formula & symmetry & method & remark & result & expt. \\
\hline
schafarzikite (FeSb$_2$O$_4$) & - & HSE06+D3 & D3 may have made this false & spin moment per Fe atom 3.46 μB & ordered moment 3.8 μB (for Fe, 4.2 K, neutron powder diffraction) \\
Fe$_2$Mo$_3$O$_8$ & P6$_3$mc & vdW-DF-cx & - & spin moment per Fe atom 3.27 μB; spin moment per Mo atom 0.07 μB & ordered moment 4.6 μB (for Fe, 4.2 K, neutron powder diffraction) \\